Compound  Space group  System  experiment  Functional  Result
Cu2Ta  No. 194  -  -  LDA  density of states within about 0.2 eV of the Fermi level 0.721 states/eV per atom
C49 titanium disilicide  No. 63  +3% uniaxial strain along [001]  unstrained TiSi2 (Fddd): volume = 14.14 Å³/atom (diffraction)  PET-OMat-S (machine-learned potential)  volume 14.6 Å³/atom
RbIBrCl  No. 160  -  -  SG4  highest zone-centre vibration of the computed cell 240.9 cm⁻¹; energy of mixing from RbIBr2 and RbICl2 in the R-3m structure 3.272 meV/atom
PbP2O6  No. 12  -  PbP2O6 (amorphous): refractive index = 1.772 (at 546.06 nm, melt-quenched glass)  r2SCAN  lowest optical phonon at the zone centre (negative if imaginary) -547.5 cm⁻¹; mean electronic relative permittivity 3.130; long-wavelength refractive index (mean over directions) 1.769